YLaO$_2$F$_2$ in R3m by DFT-PBEsol -> volume per atom 14.2 Å³/atom
Nb2W2Se7Te in Cm, -1.5% biaxial strain in the (100) plane by PBE+D3(BJ) -> volume per atom 20.5 Å³/atom
SnAl$_2$SrO$_6$ in R32 by DFT-PBE -> volume per atom 10.8 Å³/atom
GaInAsSb in Pmm2, +3% biaxial strain in the (001) plane by PET-MAD-S 1.6 (machine-learned potential) -> volume per atom 29.5 Å³/atom
W3Tc in Pm-3n by revPBE -> volume per atom 16.1 Å³/atom
GaIn$_2$Sb$_3$ in P3m1 by DFT (LDA) -> volume per atom 31.8 Å³/atom
ZrHfSrBaO$_6$ in P4/nmm by SevenNet-0+D3(BJ) (machine-learned potential) -> volume per atom 14.6 Å³/atom
ZrSi$_2$O$_6$ in C222 by DFT (LDA) -> volume per atom 16.9 Å³/atom
AlGa$_2$Sb$_3$ in P6$_3$mc by DFT-PBEsol -> volume per atom 28.8 Å³/atom
Ga$_2$TeSe in R3m by PBE+D3(BJ) -> volume per atom 27.2 Å³/atom
GeSnO$_3$ in Pm$\bar{3}$m by DFT-PBE -> volume per atom 13.4 Å³/atom
rock-salt GeS in Fm-3m, at 15 GPa by DFT-PBE -> volume per atom 16.9 Å³/atom [experiment: GeS (Pnma) at ambient pressure: volume = 20.48 Å³/atom (diffraction)]
Zn2STe in P-4m2 by PW91 -> volume per atom 24.3 Å³/atom
Ga$_5$InAs$_5$Sb in P3m1, -2.4% biaxial strain in the (0001) plane by GFN1-xTB (tight binding) -> volume per atom 24.2 Å³/atom
B$_3$InN$_2$As$_2$ in P3m1 by DFT (LDA) -> volume per atom 12.0 Å³/atom
NbLaPb$_2$O$_6$ in P4/mmm by MACE-MPA-0 (machine-learned potential) -> volume per atom 16.4 Å³/atom
CuGaSeTe in P4/mmm by DFT-PBE -> volume per atom 21.0 Å³/atom
Au$_2$BaSe$_2$ in I4/mmm by PET-OMat-S (machine-learned potential) -> volume per atom 25.1 Å³/atom
Hg$_8$S$_7$Se in P3m1 by Stillinger-Weber (force field) -> volume per atom 25.5 Å³/atom
Ni$_4$Co$_2$PdMn in Pmm2 by PET-OMat-S (machine-learned potential) -> volume per atom 11.6 Å³/atom
Al$_2$ScLaO$_6$ in Imm2 by MACE-MPA-0 (machine-learned potential) -> volume per atom 10.5 Å³/atom
Mg2Sn2STe3 in Pmmm, +3% biaxial strain in the (001) plane by SevenNet-l3i5 (machine-learned potential) -> volume per atom 28.5 Å³/atom
calcium acetylide-I in I4/mmm by PET-OMAD-S (machine-learned potential) -> volume per atom 15.4 Å³/atom [experiment: CaC2 (P-1): volume = 16.32 Å³/atom (diffraction)]
Ga$_2$In$_4$NSb$_5$ in P3m1 by DFT-PBEsol -> volume per atom 29.2 Å³/atom
Sn$_2$TiS$_4$Se$_2$ in P3m1 by PET-MAD-S 1.6+D3(BJ) (machine-learned potential) -> volume per atom 22.6 Å³/atom
BiPdRhLi in F$\bar{4}$3m by DFT-PBE -> volume per atom 16.8 Å³/atom
BaZnF4 in R-3m by DFT-PBEsol -> volume per atom 14.9 Å³/atom [experiment: BaZnF4 (Cmc21): volume = 14.87 Å³/atom (200 K, diffraction)]
Ga$_6$La in P4/nbm by MACE-MPA-0 (machine-learned potential) -> volume per atom 20.5 Å³/atom
MnLa$_2$SiO$_6$ in P4/mmm by MACE-MPA-0 (machine-learned potential) -> volume per atom 11.8 Å³/atom
PbSi$_7$ in I$\bar{4}$2m by r2SCAN+rVV10 -> volume per atom 22.0 Å³/atom
TaAlPb$_2$O$_6$ in P4/mmm by MACE-MPA-0 (machine-learned potential) -> volume per atom 12.7 Å³/atom
Al$_{12}$W in Im$\bar{3}$ by revTPSS -> volume per atom 16.4 Å³/atom